LiCo$_2$Rh [F-43m] was studied in r²SCAN, where its mean atomic volume equals 11.7 Å³ per atom.
FeCN$_3$H$_6$S$_2$ [P2$_1$/c] was studied in r2SCAN+rVV10, where its modulus of rigidity (G) equals 8 GPa and its elastic modulus equals 20 GPa.
Within r²SCAN, ZrOsSi [P-62m] is found to have a calculated density of 10.76 g/cm^3, an energy relative to the most stable decomposition products of 14 meV/atom, an energy of cohesion of 7.06 eV/atom and a DOS at the Fermi level of 0.44 per eV per atom.
orthorhombic Ag2HfIrO5 [Pmn2_1] was studied in r²SCAN, where its enthalpy of formation equals -1.58 eV/atom.
Ni3Te4 [P-3m1] was studied in the learned potential PET-OMATPES, at its own relaxed structure and not DFT's, where its V$_0$ (MLIP-relaxed structure) equals 23.32 Å³ per atom, its formation energy from a machine learning potential at its own optimized geometries equals -0.199 eV/atom and its MLIP energy above competing phases (MLIP-relaxed structures) equals 27 meV/atom.
Within r²SCAN, YCoC [P4/mmm] is found to have a calculated density of 5.77 g/cm^3, an energy relative to the most stable decomposition products of 67 meV/atom, an energy of cohesion of 5.79 eV/atom and a DOS at the Fermi level of 0.34 per eV per atom.
Within r²SCAN, Ti$_2$RuO$_6$ [P2$_1$/c] is found to have a calculated density of 5.23 g/cm^3, an energy relative to the most stable decomposition products of 14 meV/atom, an energy of cohesion of 6.24 eV/atom and a DOS at the Fermi level of 0.17 per eV per atom.
Co$_4$VO$_6$(PO$_4$) [C2] was studied in r2SCAN+U, where its modulus of rigidity (G) equals 63 GPa and its elastic modulus equals 163 GPa.
RuVO$_4$ [I4$_1$md] was studied in r2SCAN+U, where its energy of the lowest non-altermagnetic order relative to the lowest altermagnetic order equals -7.1 meV per magnetic atom.
Within diffusion Monte Carlo on cohesion (with LDA's fixed nodes), quartz-type AlAsO$_4$ is found to have a DMC atomization energy per atom of 5.23 eV/atom.
Co$_2$O$_3$ [C2/m] was studied in r²SCAN, where its bulk modulus K equals 175 GPa.
CaSc$_5$Mn$_3$ [P2$_1$/m] was studied in r²SCAN (remark: the magnetic order is undecided), where its magnetization M equals 0.00 μB/atom.
Within r2SCAN+rVV10, ZnSnS [P2$_1$] is found to have a calculated density of 4.95 g/cm^3, an energy relative to the most stable decomposition products of 64 meV/atom, an energy of cohesion of 3.33 eV/atom and a DOS at the Fermi level of 0.06 per eV per atom.
ZnIn2SnSb4 [I-4] was studied in r2SCAN+rVV10, where its mean atomic volume equals 32.9 Å³ per atom.
Within G0W0 with the Bethe-Salpeter equation (from r2SCAN), LaAuO$_3$ [Pnma] (remark: estimated for the indirect exciton, with the direct one at 2.14 eV) is found to have a calculated optical energy gap from BSE on top of G0W0 of 2.03 eV.
Measurements on MnO2 (P42/mnm) find a volume of 9.25 Å³/atom (diffraction). MnO$_2$ [P-31m] was studied in r2SCAN+U, where its mean atomic volume equals 9.0 Å³ per atom.